Relaxed structures from a DFT study of Ag on Ce's site in CeO2 (Fm-3m)

They can include metastable forms and reference structures, such as a clean host or a free molecule. Learned potentials proposed many of the starting structures, and made any amorphous part.

A periodic cell (AgCe19O40, charge -3), relaxed in r2SCAN:
60
Lattice="-2.7188 5.4377 8.1565 8.1565 5.4377 2.7188 -8.1565 5.4377 -2.7188" pbc="T T T"
O -6.694 6.889 -1.258
Ag 0.007 0.006 0.004
Ce -2.703 2.698 -0.008
Ce -5.448 5.439 -0.021
Ce 0.001 5.439 0.001
Ce -2.703 8.18 -0.007
O -4.084 4.07 1.343
O -1.363 4.097 1.336
O -4.083 6.806 1.343
O -1.363 6.781 1.336
O 1.339 4.096 1.364
O 4.035 4.087 1.381
O -6.797 6.788 1.399
O 1.336 6.78 1.367
O 4.037 6.789 1.38
O -4.118 9.527 1.359
O -1.463 9.425 1.463
O 1.462 9.423 1.463
Ce -0.006 2.698 2.704
Ce -2.722 5.438 2.693
Ce 2.695 5.439 2.725
Ce -5.437 8.157 2.717
Ce -0.009 8.182 2.706
Ce -2.698 10.877 2.71
O -1.378 4.087 4.036
O -4.077 6.788 4.037
O -1.379 6.789 4.035
O -9.411 9.424 3.976
O 1.342 4.071 4.085
O 1.342 6.808 4.085
O 4.038 6.789 4.078
O -6.756 9.525 4.079
O -4.062 9.507 4.073
O -1.34 9.526 4.123
O 1.36 9.527 4.12
O -4.061 12.245 4.074
O -1.336 12.228 4.123
O 6.694 6.892 4.182
Ce -0.019 5.439 5.449
Ce 2.719 8.157 5.439
Ce -5.412 10.875 5.435
Ce -2.711 8.135 5.453
Ce 0.006 10.876 5.462
Ce -2.709 13.616 5.454
O -4.18 6.889 6.695
O -1.256 6.891 6.693
O 1.402 6.787 6.799
O -6.754 9.525 6.778
O -4.053 9.534 6.793
O -1.354 9.534 6.821
O 1.366 9.508 6.815
O 4.081 9.526 6.757
O -6.753 12.228 6.778
O -4.054 12.217 6.793
O -1.352 12.218 6.822
O 1.367 12.245 6.815
Ce -0.013 8.134 8.164
Ce 2.731 10.874 8.178
Ce -0.013 13.617 8.167
O 3.977 9.422 9.413

A periodic cell (AgCe19O40, charge -1), relaxed in r2SCAN with forces of up to 0.19 eV/Å left:
60
Lattice="-2.7188 5.4377 8.1565 8.1565 5.4377 2.7188 -8.1565 5.4377 -2.7188" pbc="T T T"
O -6.7 6.91 -1.241
Ce -2.766 2.791 -0.007
Ce -5.502 5.439 -0.036
Ce -2.765 8.086 -0.006
O -1.387 4.079 1.341
O -1.386 6.799 1.341
O -4.102 4.077 1.353
O 1.343 4.112 1.356
O 4.074 4.07 1.367
O -6.818 6.795 1.409
O -4.101 6.8 1.353
O 1.344 6.764 1.356
O 4.074 6.806 1.367
O -4.07 9.515 1.368
O -1.358 9.496 1.38
O 1.458 9.402 1.478
Ce 0.055 2.725 2.705
Ce -2.721 5.439 2.715
Ce 2.72 5.438 2.715
Ag 7.121 5.437 2.719
Ce -5.441 8.164 2.73
Ce 0.056 8.151 2.705
Ce -2.75 10.875 2.777
O -1.369 4.09 4.03
O -1.368 6.788 4.03
O -9.401 9.413 3.959
O 1.374 4.072 4.078
O -4.099 6.796 4.081
O 1.374 6.803 4.077
O 4.087 6.798 4.087
O 6.797 6.82 4.095
O -6.744 9.521 4.09
O -4.05 9.52 4.078
O -1.358 9.512 4.076
O 1.339 9.518 4.128
O -4.049 12.232 4.077
O -1.357 12.239 4.076
Ce -2.653 8.137 5.445
Ce 2.714 8.149 5.448
Ce -5.426 10.876 5.44
Ce -0.015 10.876 5.445
Ce -2.652 13.614 5.445
Ce -0.022 5.438 5.471
O -1.245 6.901 6.678
O -4.081 6.812 6.774
O 1.412 6.793 6.809
O -6.769 9.533 6.794
O -4.079 9.506 6.791
O -1.376 9.54 6.801
O 1.346 9.517 6.807
O 4.058 9.518 6.799
O -6.768 12.219 6.794
O -4.079 12.245 6.791
O -1.376 12.211 6.8
O 1.347 12.234 6.807
Ce 2.661 10.875 8.099
Ce -0.047 8.111 8.158
Ce -2.729 10.876 8.152
Ce -0.047 13.64 8.157
O 4.075 9.501 9.492

A periodic cell (AgCe19O40, charge +1), relaxed in r2SCAN with forces of up to 0.32 eV/Å left:
60
Lattice="-2.7188 5.4377 8.1565 8.1565 5.4377 2.7188 -8.1565 5.4377 -2.7188" pbc="T T T"
O -4.167 6.845 -1.344
Ag -0.243 10.615 -0.073
Ce -2.688 2.715 -0.006
Ce -5.389 5.336 0.004
Ce 0.013 5.441 0.011
Ce -2.726 8.144 0.039
O 1.151 1.091 0.639
O -6.806 6.778 1.083
O -1.342 4.163 1.339
O -1.302 9.574 1.323
O 1.408 3.961 1.365
O -4.068 4.063 1.373
O 1.333 6.707 1.37
O -4.075 6.761 1.352
O -4.059 9.495 1.361
O -1.372 6.859 1.469
O 1.512 9.348 1.525
Ce -0.084 2.756 2.702
Ce 2.726 5.448 2.722
Ce -5.429 8.169 2.671
Ce -2.715 10.932 2.711
Ce -2.712 5.465 2.753
Ce 0.052 8.149 2.76
O -1.349 4.088 4.026
O -4.07 6.849 4.015
O -9.401 9.39 3.973
O -1.37 9.539 4.023
O 1.342 4.075 4.099
O 1.37 6.778 4.082
O 4.046 6.778 4.064
O -4.078 9.548 4.077
O -6.743 9.555 4.088
O -4.079 12.264 4.089
O -1.353 12.259 4.139
O 6.68 6.951 4.208
O 1.369 9.505 4.16
O -1.353 6.796 4.345
Ce -2.783 8.234 5.423
Ce -5.436 10.91 5.446
Ce -0.004 10.881 5.401
Ce 0.046 5.369 5.467
Ce 2.744 8.163 5.453
Ce -2.683 13.598 5.459
O -4.176 6.941 6.672
O 1.36 12.28 6.69
O 1.315 6.86 6.796
O -1.296 9.442 6.76
O -6.716 9.546 6.793
O -4.029 9.6 6.788
O 1.406 9.59 6.82
O 4.101 9.552 6.84
O -1.373 12.161 6.821
O -4.114 12.284 6.842
O -1.492 6.636 7.352
Ce 2.744 10.977 8.138
Ce 0.153 8.314 8.157
Ce -0.015 13.601 8.156
O 1.426 9.566 9.52
O 4.097 9.552 9.547
O 1.314 12.256 9.489

A periodic cell (AgCe19O40, charge +1, atomic moments summing to 1.8 μB), relaxed in r2SCAN with forces of up to 0.22 eV/Å left:
60
Lattice="-2.7188 5.4377 8.1565 8.1565 5.4377 2.7188 -8.1565 5.4377 -2.7188" pbc="T T T"
O -4.213 6.84 -1.323
Ce -2.696 2.743 -0.009
Ce -5.381 5.327 0.048
Ce 0.008 5.435 0.022
Ce -2.735 8.121 0.043
O -6.796 6.789 1.1
O 1.386 3.933 1.388
O -4.062 4.05 1.363
O -1.363 4.105 1.352
O 4.112 4.155 1.379
O 1.368 6.721 1.373
O -4.062 6.768 1.386
O -1.344 6.78 1.446
O -4.098 9.508 1.369
O -1.415 9.406 1.472
O 1.493 9.414 1.522
Ag 7.293 5.375 2.731
Ce 2.75 5.459 2.728
Ce -5.424 8.17 2.692
Ce 0.052 8.16 2.75
Ce -0.065 2.793 2.777
Ce -2.707 5.465 2.754
Ce -2.718 10.898 2.758
O -1.347 4.125 4.049
O -9.384 9.431 3.98
O 1.353 4.081 4.116
O 1.417 6.783 4.083
O 4.131 6.79 4.077
O -4.071 6.855 4.056
O -4.06 9.547 4.079
O -6.734 9.558 4.096
O -1.353 9.572 4.094
O -4.076 12.257 4.103
O -1.357 12.28 4.141
O 6.857 6.87 4.185
O 1.375 9.507 4.173
O -1.328 6.839 4.273
Ce 0.057 5.374 5.45
Ce -2.747 8.244 5.403
Ce -0.001 10.901 5.422
Ce 2.754 8.155 5.461
Ce -5.439 10.911 5.45
Ce -2.694 13.623 5.489
O -4.056 6.889 6.722
O 1.356 12.28 6.688
O 1.359 6.853 6.805
O -6.724 9.549 6.804
O -4.04 9.548 6.788
O -1.312 9.498 6.792
O 1.415 9.591 6.833
O 4.106 9.564 6.789
O -1.385 12.199 6.838
O -4.133 12.219 6.858
O -1.307 6.76 7.109
Ce 2.746 10.942 8.123
Ce 0.146 8.317 8.164
Ce -0.027 13.635 8.155
O -1.492 6.401 8.392
O 4.016 9.421 9.438
O 1.376 12.283 9.491

A periodic cell (AgCe19O40, charge +3, atomic moments summing to 1.8 μB), relaxed in r2SCAN with forces of up to 0.15 eV/Å left:
60
Lattice="-2.7188 5.4377 8.1565 8.1565 5.4377 2.7188 -8.1565 5.4377 -2.7188" pbc="T T T"
O -4.216 6.843 -1.328
Ce -2.668 2.704 -0.004
Ce 0.009 5.426 0.013
Ce -5.359 5.327 0.057
Ce -2.754 8.086 0.072
O 1.052 1.044 0.446
O -6.808 6.798 1.112
O -1.291 9.467 1.332
O 1.396 3.948 1.37
O -4.044 4.036 1.384
O -1.34 4.083 1.378
O 4.136 4.169 1.381
O -4.07 6.744 1.39
O 1.366 6.73 1.352
O -4.056 9.477 1.374
O -1.357 6.79 1.473
O 1.509 9.436 1.51
Ce 2.748 5.451 2.729
Ce -5.45 8.171 2.687
Ce 0.066 8.159 2.744
Ce -2.704 10.895 2.705
Ce -0.055 2.774 2.762
Ce -2.704 5.444 2.771
O -4.073 6.865 4.04
O -1.377 9.542 4.018
O -1.324 4.079 4.109
O 1.365 4.098 4.095
O 1.406 6.788 4.069
O 4.12 6.768 4.068
O 6.838 6.794 4.087
O -9.666 9.577 4.136
O -6.872 9.554 4.084
O -4.126 9.556 4.08
O -4.093 12.254 4.095
O -1.383 12.265 4.091
O 1.371 9.508 4.157
O -1.329 6.815 4.322
Ce 0.068 5.419 5.417
Ce 2.759 8.158 5.449
Ce -2.767 8.269 5.378
Ce -5.465 10.9 5.448
Ce -0.001 10.908 5.394
Ce -2.733 13.572 5.446
O -3.99 6.816 6.721
O 1.35 12.291 6.703
O 1.317 6.863 6.783
O -6.712 9.539 6.803
O -4.037 9.536 6.801
O -1.298 9.491 6.756
O 1.433 9.622 6.806
O 4.116 9.551 6.838
O -4.136 12.233 6.847
O -1.381 12.242 6.793
O -1.33 6.798 7.351
Ce 2.739 10.994 8.11
Ce 0.217 8.388 8.175
Ce -0.028 13.619 8.195
O 3.967 9.489 9.543
O 1.384 12.29 9.486
Ag 5.044 10.612 10.683

A periodic cell (AgCe19O40, charge +3, atomic moments summing to 3.6 μB), relaxed in r2SCAN with forces of up to 0.21 eV/Å left:
60
Lattice="-2.7188 5.4377 8.1565 8.1565 5.4377 2.7188 -8.1565 5.4377 -2.7188" pbc="T T T"
O -4.088 4.085 -1.337
O -4.233 6.839 -1.322
Ce -2.669 2.679 -0.004
Ce 0.002 5.43 0.021
Ce -2.764 8.095 0.045
Ag -0.27 10.568 0.031
Ce -5.355 5.351 0.074
O -6.799 6.789 1.118
O -4.048 4.048 1.386
O -1.347 4.042 1.375
O 1.399 3.984 1.378
O 4.134 4.163 1.382
O -4.07 6.748 1.4
O 1.379 6.798 1.372
O -1.444 9.406 1.411
O -4.106 9.489 1.376
O 1.28 9.594 1.388
O -1.344 6.753 1.456
Ce 2.743 5.456 2.733
Ce -5.442 8.167 2.7
Ce -2.723 10.891 2.739
Ce -0.057 2.78 2.769
Ce -2.705 5.438 2.768
Ce 0.015 8.133 2.769
O -1.33 4.092 4.096
O 1.348 4.082 4.102
O 6.923 6.707 4.103
O 1.404 6.775 4.081
O 4.143 6.782 4.075
O -4.07 6.857 4.088
O -4.106 9.548 4.092
O -1.37 9.544 4.069
O 1.384 9.486 4.102
O -9.589 9.58 4.104
O -6.829 9.553 4.089
O -4.092 12.249 4.104
O -1.376 12.274 4.104
O -1.33 6.825 4.271
Ce 0.066 5.404 5.412
Ce -2.77 8.252 5.394
Ce -0.001 10.918 5.404
Ce 2.762 8.154 5.454
Ce -5.471 10.896 5.454
Ce -2.738 13.593 5.473
O 1.345 12.294 6.707
O -3.992 6.751 6.804
O 1.35 6.857 6.802
O -4.073 9.493 6.8
O -1.319 9.547 6.778
O 4.118 9.549 6.831
O 1.434 9.618 6.786
O -1.384 12.258 6.815
O -4.146 12.185 6.851
O -1.283 6.889 7.085
Ce 0.211 8.404 8.153
Ce 2.774 10.953 8.161
Ce -0.029 13.616 8.15
O -1.508 6.65 8.368
O 4.002 9.419 9.536
O 1.393 12.281 9.484

A periodic cell (AgCe19O40, atomic moments summing to 0.9 μB), relaxed in r2SCAN with forces of up to 0.14 eV/Å left:
60
Lattice="-2.7188 5.4377 8.1565 8.1565 5.4377 2.7188 -8.1565 5.4377 -2.7188" pbc="T T T"
O -6.717 6.877 -1.281
Ce -2.764 2.793 -0.002
Ce -5.483 5.446 -0.024
Ce -0.008 5.44 0.001
Ce -2.764 8.089 -0.002
O -4.097 4.084 1.357
O -1.383 4.083 1.355
O 1.342 4.098 1.36
O 4.075 4.074 1.36
O -6.819 6.803 1.381
O -4.096 6.798 1.358
O -1.382 6.798 1.352
O 1.345 6.786 1.361
O 4.077 6.804 1.36
O 1.435 9.443 1.428
O -4.074 9.515 1.364
O -1.361 9.498 1.381
Ce 0.027 2.732 2.715
Ce -2.725 5.44 2.724
Ce 2.722 5.439 2.715
Ag 7.112 5.441 2.719
Ce 0.023 8.145 2.716
Ce -5.448 8.164 2.719
Ce -2.757 10.877 2.775
O -9.425 9.453 4.006
O -1.369 4.079 4.062
O 1.364 4.078 4.075
O -4.099 6.802 4.079
O -1.37 6.797 4.056
O 1.362 6.801 4.074
O 4.081 6.803 4.083
O 6.793 6.823 4.097
O -6.762 9.519 4.085
O -4.064 9.521 4.083
O -1.371 9.512 4.078
O 1.337 9.51 4.092
O -4.063 12.234 4.081
O -1.37 12.241 4.079
Ce -2.685 8.149 5.446
Ce 2.709 8.153 5.436
Ce -5.431 10.877 5.441
Ce -0.017 10.876 5.434
Ce -2.689 13.604 5.443
Ce -0.006 5.445 5.464
O -1.265 6.87 6.717
O -4.085 6.816 6.775
O 1.398 6.798 6.805
O -6.783 9.531 6.8
O -4.083 9.514 6.796
O -1.377 9.531 6.794
O 1.343 9.52 6.791
O 4.057 9.515 6.797
O -6.779 12.224 6.798
O -4.082 12.241 6.795
O -1.376 12.229 6.794
O 1.344 12.233 6.793
Ce 2.662 10.877 8.095
Ce -0.027 8.131 8.157
Ce -0.021 13.62 8.156
O 4.072 9.501 9.494

A periodic cell (AgCe19O40, charge +2, atomic moments summing to 0.9 μB), relaxed in r2SCAN with forces of up to 0.20 eV/Å left:
60
Lattice="-2.7188 5.4377 8.1565 8.1565 5.4377 2.7188 -8.1565 5.4377 -2.7188" pbc="T T T"
O -4.229 6.845 -1.329
Ce -2.659 2.699 0.006
Ce 0.007 5.437 0.007
Ce -5.363 5.322 0.056
Ce -2.755 8.098 0.076
O 1.01 0.979 0.473
O -6.804 6.784 1.099
O -1.342 4.146 1.346
O -1.377 9.507 1.349
O 1.4 3.946 1.365
O -4.052 4.031 1.387
O 4.143 4.168 1.384
O -4.07 6.743 1.386
O 1.355 6.738 1.356
O -4.092 9.477 1.369
O -1.36 6.823 1.475
O 1.494 9.432 1.5
Ce -0.084 2.771 2.741
Ce 2.734 5.46 2.727
Ce -5.447 8.168 2.685
Ce 0.043 8.169 2.743
Ce -2.699 10.907 2.698
Ce -2.713 5.446 2.765
O -4.081 6.859 4.044
O -9.526 9.527 4.031
O -1.369 9.538 4.028
O -1.352 4.081 4.056
O 1.348 4.09 4.099
O 1.388 6.785 4.068
O 4.093 6.763 4.061
O -6.804 9.555 4.088
O -4.1 9.556 4.078
O -4.093 12.261 4.089
O -1.37 12.252 4.132
O 6.776 6.919 4.183
O 1.369 9.501 4.156
O -1.348 6.805 4.33
Ce 0.057 5.388 5.423
Ce 2.75 8.155 5.445
Ce -2.783 8.25 5.392
Ce -0.001 10.898 5.398
Ce -2.706 13.569 5.436
Ce -5.455 10.896 5.451
O -4.047 6.819 6.733
O 1.348 12.288 6.698
O 1.306 6.863 6.788
O -6.719 9.544 6.805
O -4.036 9.533 6.791
O -1.298 9.47 6.754
O 1.431 9.616 6.814
O 4.108 9.553 6.833
O -4.139 12.216 6.847
O -1.381 12.219 6.813
O -1.37 6.785 7.389
Ag -3.039 15.923 7.927
Ce 2.747 10.991 8.129
Ce 0.206 8.378 8.174
Ce -0.014 13.622 8.171
O 4.003 9.425 9.514
O 1.364 12.287 9.479

A periodic cell (AgCe19O40, charge +2, atomic moments summing to 2.7 μB), relaxed in r2SCAN with forces of up to 0.26 eV/Å left:
60
Lattice="-2.7188 5.4377 8.1565 8.1565 5.4377 2.7188 -8.1565 5.4377 -2.7188" pbc="T T T"
O -4.201 6.842 -1.331
Ag -0.426 10.631 -0.065
Ce -2.682 2.692 -0.032
Ce 0.007 5.428 0.016
Ce -5.365 5.314 0.05
Ce -2.747 8.101 0.056
O -6.805 6.792 1.104
O -4.057 4.033 1.369
O -1.358 4.033 1.367
O 1.381 3.952 1.388
O 4.101 4.172 1.387
O -4.074 6.746 1.386
O 1.356 6.747 1.357
O -1.396 9.387 1.425
O -4.103 9.491 1.368
O -1.351 6.742 1.462
O 1.478 9.455 1.511
Ce 2.732 5.461 2.728
Ce -5.443 8.166 2.693
Ce -2.721 10.871 2.723
Ce -0.062 2.773 2.763
Ce -2.71 5.44 2.76
Ce 0.047 8.145 2.758
O -4.073 6.852 4.043
O -1.334 4.093 4.087
O 1.339 4.08 4.106
O 6.885 6.7 4.051
O 1.404 6.778 4.08
O 4.134 6.774 4.077
O -4.104 9.547 4.077
O -9.588 9.552 4.102
O -6.834 9.556 4.086
O -1.371 9.553 4.068
O -4.095 12.252 4.102
O -1.378 12.274 4.08
O 1.365 9.501 4.162
O -1.334 6.819 4.306
Ce 0.048 5.395 5.435
Ce -2.78 8.252 5.393
Ce -5.452 10.902 5.448
Ce -0.01 10.906 5.407
Ce 2.754 8.15 5.452
Ce -2.727 13.6 5.475
O -4.047 6.86 6.705
O 1.347 12.287 6.693
O 1.335 6.855 6.798
O -6.727 9.536 6.795
O -4.045 9.543 6.8
O -1.308 9.513 6.782
O 4.116 9.549 6.81
O 1.43 9.61 6.817
O -1.381 12.242 6.803
O -4.13 12.214 6.856
O -1.337 6.841 7.21
Ce 2.751 10.97 8.133
Ce 0.193 8.369 8.17
Ce -0.039 13.63 8.178
O -1.532 6.59 8.503
O 3.953 9.435 9.488
O 1.367 12.285 9.489

A periodic cell (AgCe19O40, charge +5, atomic moments summing to 1.7 μB), relaxed in r2SCAN with forces of up to 0.42 eV/Å left:
60
Lattice="-2.7188 5.4377 8.1565 8.1565 5.4377 2.7188 -8.1565 5.4377 -2.7188" pbc="T T T"
O -4.068 4.088 -1.318
O -4.206 6.844 -1.315
Ce -2.695 2.718 -0.008
Ce 0.012 5.417 0.015
Ce -5.318 5.394 0.099
Ce -2.746 8.067 0.076
O 1.095 1.097 0.402
O -6.799 6.808 1.131
O -1.171 9.395 1.315
O -1.335 4.009 1.413
O 1.399 3.975 1.374
O -4.025 4.071 1.394
O -4.066 6.756 1.409
O 1.402 6.757 1.351
O -4.011 9.491 1.372
O 1.418 9.501 1.415
O -1.345 6.733 1.479
Ag 7.659 5.268 2.607
Ce 2.77 5.457 2.732
Ce -5.44 8.183 2.702
Ce -2.741 10.886 2.724
Ce -0.034 2.804 2.787
Ce -2.695 5.43 2.799
Ce 0.036 8.095 2.782
O 6.818 6.623 3.939
O -1.39 9.543 4.019
O -1.386 12.273 4.012
O 1.388 4.101 4.092
O 1.401 6.771 4.082
O 4.115 6.804 4.075
O -4.073 6.878 4.06
O -6.922 9.548 4.092
O 1.394 9.491 4.069
O -4.145 9.567 4.086
O -4.099 12.248 4.109
O -1.302 4.081 4.188
O -1.322 6.819 4.305
Ce 0.088 5.439 5.416
Ce 2.764 8.162 5.439
Ce -2.75 8.286 5.369
Ce -0.006 10.909 5.367
Ce -5.484 10.899 5.454
Ce -2.761 13.567 5.461
O -3.841 6.746 6.719
O 1.346 12.286 6.693
O 1.33 6.867 6.797
O -4.074 9.517 6.81
O -1.313 9.502 6.76
O 1.43 9.625 6.756
O -1.367 12.257 6.758
O 4.12 9.542 6.852
O -4.131 12.228 6.853
O -1.725 15.048 7.02
O -1.269 6.79 7.32
Ce 2.746 10.99 8.079
Ce -0.006 13.567 8.149
Ce 0.231 8.422 8.163
O 1.412 9.613 9.518
O 1.439 12.296 9.463
O 3.895 9.517 9.564

A periodic cell (AgCe19O40, charge +4, atomic moments summing to 0.9 μB), relaxed in r2SCAN:
60
Lattice="-2.7188 5.4377 8.1565 8.1565 5.4377 2.7188 -8.1565 5.4377 -2.7188" pbc="T T T"
O -6.878 6.329 -2.113
O -4.239 6.847 -1.346
Ce -2.7 2.784 -0.006
Ce 0.013 5.428 0.004
Ce -2.749 8.075 0.044
Ce -5.379 5.339 0.054
O -6.817 6.805 1.123
O 1.394 6.722 1.344
O 1.419 3.922 1.36
O -4.053 4.067 1.366
O -1.341 4.106 1.37
O -4.063 6.753 1.375
O -1.334 6.803 1.447
O 1.475 9.429 1.443
O -4.085 9.496 1.35
O -1.391 9.482 1.387
Ag 7.024 5.414 2.728
Ce 2.78 5.458 2.715
Ce -5.444 8.169 2.673
Ce 0.06 8.171 2.718
Ce -0.056 2.8 2.774
Ce -2.69 5.462 2.762
Ce -2.767 10.9 2.761
O 1.425 6.8 4.048
O -9.471 9.486 4.022
O -1.387 9.563 4.046
O -1.317 4.094 4.094
O 1.368 4.105 4.068
O 4.135 6.803 4.067
O 6.876 6.82 4.106
O -4.064 6.864 4.053
O -6.825 9.546 4.06
O 1.363 9.514 4.112
O -4.118 9.557 4.071
O -4.139 12.252 4.093
O -1.406 12.278 4.088
O -1.319 6.834 4.309
Ce 0.118 5.434 5.359
Ce 2.748 8.172 5.422
Ce -2.763 8.282 5.36
Ce -5.483 10.899 5.441
Ce -0.014 10.91 5.385
Ce -2.757 13.566 5.439
O 1.359 12.276 6.698
O -3.954 6.827 6.776
O 1.253 6.88 6.775
O -1.305 9.406 6.766
O -6.735 9.547 6.806
O -4.053 9.547 6.779
O 4.112 9.548 6.795
O 1.431 9.623 6.779
O -4.157 12.221 6.833
O -1.383 12.209 6.786
O -1.372 6.419 7.516
Ce 2.766 10.965 8.069
Ce 0.224 8.409 8.151
Ce 0.013 13.579 8.197
O 4.127 9.481 9.503
O 1.471 9.596 9.501
O 1.429 12.283 9.48

A periodic cell (AgCe19O40, charge +4, atomic moments summing to 2.6 μB), relaxed in r2SCAN with forces of up to 0.19 eV/Å left:
60
Lattice="-2.7188 5.4377 8.1565 8.1565 5.4377 2.7188 -8.1565 5.4377 -2.7188" pbc="T T T"
O -4.136 4.11 -1.327
O -4.222 6.862 -1.318
Ce -2.734 2.791 -0.012
Ce 0.005 5.431 0.019
Ce -2.723 8.103 0.043
Ce -5.351 5.401 0.102
O 1.19 0.931 0.499
O -6.796 6.79 1.105
O 1.41 3.949 1.367
O -4.051 4.092 1.388
O -1.345 4.104 1.353
O -4.051 6.777 1.388
O 1.394 6.765 1.371
O -4.035 9.52 1.359
O -1.29 9.487 1.391
O 1.377 9.476 1.395
O -1.335 6.803 1.476
Ag 7.048 5.423 2.728
Ce 2.77 5.473 2.715
Ce -5.411 8.191 2.682
Ce -0.053 2.805 2.762
Ce -2.686 5.456 2.776
Ce 0.027 8.099 2.791
Ce -2.747 10.918 2.783
O -1.325 4.106 4.044
O -9.373 9.408 3.972
O 1.379 4.077 4.087
O 1.409 6.768 4.08
O 4.125 6.818 4.064
O 6.863 6.828 4.113
O -4.069 6.875 4.067
O -6.722 9.548 4.092
O -1.368 9.549 4.06
O 1.388 9.483 4.087
O -4.069 9.569 4.078
O -4.109 12.262 4.105
O -1.367 12.28 4.101
O -1.323 6.829 4.329
Ce 0.093 5.352 5.412
Ce 2.754 8.158 5.445
Ce -2.763 8.274 5.384
Ce -0.005 10.89 5.376
Ce -5.462 10.919 5.454
Ce -2.69 13.611 5.473
O 1.352 12.279 6.661
O -3.976 6.836 6.785
O 1.282 6.865 6.808
O -1.318 9.389 6.779
O -4.102 9.554 6.785
O 1.421 9.613 6.778
O 4.115 9.562 6.815
O -1.377 12.149 6.803
O -4.135 12.245 6.863
O -1.318 6.453 7.417
Ce 2.755 10.961 8.08
Ce 0.009 13.57 8.074
Ce 0.215 8.399 8.158
O 4.089 9.5 9.503
O 1.443 9.604 9.51
O 1.418 12.291 9.451

A periodic cell (AgCe19O40, charge +4, atomic moments summing to 0.9 μB), relaxed in r2SCAN with forces of up to 0.20 eV/Å left:
60
Lattice="-2.7188 5.4377 8.1565 8.1565 5.4377 2.7188 -8.1565 5.4377 -2.7188" pbc="T T T"
O -6.797 6.838 -1.351
O -4.142 4.109 -1.339
O -4.115 6.798 -1.292
Ce -2.865 2.89 -0.011
Ce -5.445 5.477 0.074
Ce -2.778 8.045 0.071
O -1.202 1.313 0.239
Ag 0.065 10.839 0.885
O 1.357 6.81 1.312
O -1.397 9.48 1.265
O -1.362 3.994 1.409
O -4.117 4.117 1.418
O 1.458 4.111 1.367
O -1.373 6.724 1.361
O -6.805 6.854 1.383
O -4.121 9.476 1.367
O 1.37 9.496 1.432
O -4.087 6.786 1.454
Ce 2.771 5.455 2.706
Ce -0.014 8.104 2.736
Ce -2.839 10.746 2.73
Ce 0.093 2.868 2.767
Ce -2.714 5.416 2.783
Ce -5.477 8.155 2.768
O -1.373 12.209 3.729
O -1.362 6.785 4.035
O -9.832 9.521 4.045
O -4.094 12.14 4.04
O -1.325 4.074 4.126
O 1.387 4.144 4.085
O 1.393 6.83 4.063
O 4.171 6.808 4.066
O -6.976 9.508 4.094
O -4.16 9.48 4.092
O -1.401 9.486 4.063
O 1.326 9.539 4.088
O -4.09 6.764 4.228
Ce -2.691 13.414 5.24
Ce 0.03 5.547 5.414
Ce 2.702 8.158 5.44
Ce -0.01 10.856 5.387
Ce -2.667 8.163 5.478
Ce -5.482 10.889 5.46
O -1.22 6.921 6.671
O -1.349 12.253 6.676
O 1.413 6.804 6.815
O 1.319 9.521 6.769
O -4.126 9.557 6.813
O -1.391 9.565 6.802
O 1.343 12.218 6.801
O -4.107 12.357 6.772
O 4.049 9.448 6.903
O -2.982 15.201 6.912
O -4.057 6.707 6.972
Ce -0.003 8.148 8.113
Ce -2.724 10.879 8.137
Ce 2.625 10.888 8.079
Ce 0.008 13.54 8.166
O 1.601 9.526 9.522
O 1.336 12.28 9.485

A periodic cell (AgCe19O40, charge +4, atomic moments summing to 2.7 μB), relaxed in r2SCAN with forces of up to 0.26 eV/Å left:
60
Lattice="-2.7188 5.4377 8.1565 8.1565 5.4377 2.7188 -8.1565 5.4377 -2.7188" pbc="T T T"
O -4.117 4.145 -1.352
O -4.101 6.8 -1.299
O -6.773 6.911 -1.262
Ce -2.904 2.949 -0.007
Ce -5.468 5.503 0.069
Ce -2.771 8.044 0.08
O -1.23 1.263 0.164
Ag 0.126 10.791 0.839
O 1.358 6.773 1.309
O -1.369 3.947 1.398
O -4.133 4.139 1.415
O 1.458 4.129 1.367
O -1.374 6.689 1.355
O -6.811 6.864 1.424
O -1.449 9.416 1.354
O 1.468 9.397 1.445
O -4.134 9.484 1.36
O -4.082 6.802 1.462
Ce 2.784 5.459 2.704
Ce 0.007 8.111 2.713
Ce -2.828 10.736 2.72
Ce 0.109 2.864 2.787
Ce -2.712 5.424 2.789
Ce -5.476 8.168 2.773
O -1.38 12.211 3.742
O -1.346 6.806 4.037
O -9.898 9.541 4.037
O -4.102 12.137 4.026
O -1.33 4.087 4.141
O 1.383 4.157 4.094
O 1.407 6.829 4.062
O 4.215 6.817 4.051
O -6.986 9.509 4.096
O -4.138 9.48 4.084
O -1.402 9.497 4.081
O 1.32 9.546 4.087
O -4.079 6.756 4.247
Ce -2.7 13.399 5.23
Ce 0.026 5.552 5.428
Ce -2.634 8.2 5.434
Ce 2.698 8.15 5.431
Ce -0.013 10.861 5.383
Ce -5.48 10.897 5.451
O -1.265 6.92 6.688
O -1.352 12.262 6.668
O 1.39 6.813 6.81
O -4.114 9.542 6.807
O 1.33 9.523 6.769
O -1.38 9.563 6.801
O 1.348 12.206 6.808
O -4.101 12.344 6.758
O 4.044 9.443 6.886
O -4.092 6.756 6.998
Ce 2.606 10.858 8.031
Ce -0.013 8.144 8.141
Ce -2.72 10.871 8.137
Ce 0.002 13.533 8.177
O 1.613 9.536 9.514
O 1.363 12.287 9.476
O 5.102 9.751 9.617
